DFT results

delafossite PdCoO2 [R-3m] by CHGNet 0.3.0 (machine-learned potential) (remark: without LO-TO splitting) => highest optical phonon frequency at Γ 470 cm⁻¹; vs lab value: highest zone-centre phonon 730 cm⁻¹ (delafossite, single crystal)
tetragonal Ag4SnBi [P4/mmm] by DFT-PBEsol => lowest optical phonon frequency at Γ (imaginary shown as negative) 45.53 cm⁻¹
orthorhombic RbAu2PTe4 [I222] by DFT-r2SCAN => E_f -0.27 eV per atom
rhombohedral potassium lanthanum sulfide (KLaS2) [R-3m], under uniaxial strain of +3% in the [1-100] direction, other dimensions fixed by DFT-HSE06 (remark: without LO-TO splitting) => highest optical phonon frequency at Γ 237 cm⁻¹